Simulation summary

## A15 Ti3Ir in Pm-3n, -1% uniaxial strain along [001]
HSEsol results
volume: 15.1 Å³ per atom
observed: unstrained Ti3Ir (Pm-3n): volume 15.64 Å³/atom (diffraction)

## CoIn2 in No. 70, P = 7.5 GPa
r2SCAN results
volume: 16.9 Å³ per atom
observed: CoIn2 (Fddd) at ambient pressure: volume 18.46 Å³/atom (diffraction)

## Mo2TiS2Se4 in No. 164
rev-vdW-DF2 results
volume: 19.6 Å³ per atom

## fcc Cu
r2SCAN results
volume: 11.5 Å³ per atom
observed: volume 11.79 Å³/atom (293 K, diffraction)

## CaLaPt2Ni6B2 in No. 191, ε_biax = -1% in the (0001) plane
r2SCAN results
volume: 13.3 Å³ per atom

## Fe2Co2Al3Si in P4/mmm, +2% uniaxial strain along [001]
PBEsol results
volume: 11.2 Å³ per atom

## Ta5Cr4Co in P4/mmm
PET-OMat-S (machine-learned potential) results
volume: 14.7 Å³ per atom

## Zn5Ir6Al in No. 71
r2SCAN results
volume: 13.5 Å³ per atom

## Sc3Au2Ga4 in C2/m
SevenNet-0 (machine-learned potential) results
volume: 18.4 Å³ per atom

## famatinite-type In3GaAs4
HSE06 results
volume: 26.9 Å³ per atom

## Lu2O3 in No. 63
PBEsol results
volume: 12.4 Å³ per atom
observed: Lu2O3 (I213): volume 14.02 Å³/atom (diffraction)

## RuPdNi2B2 in No. 42, ε_biax = -1.6% in the (010) plane
r2SCAN results
volume: 9.9 Å³ per atom

## Ca2Au2Cu3 in No. 12
r2SCAN results
volume: 18.9 Å³ per atom

## MoCu5 in No. 65
EAM (force field) results
remark: doubtful: it relaxed to a cell whose proportions differ from the given one's by over 8%
volume: 13.4 Å³ per atom

## ScAgMo2O8 in No. 164
r2SCAN+rVV10 results
volume: 15.3 Å³ per atom

## PtPd3Co4 in No. 139
PBEsol results
volume: 12.7 Å³ per atom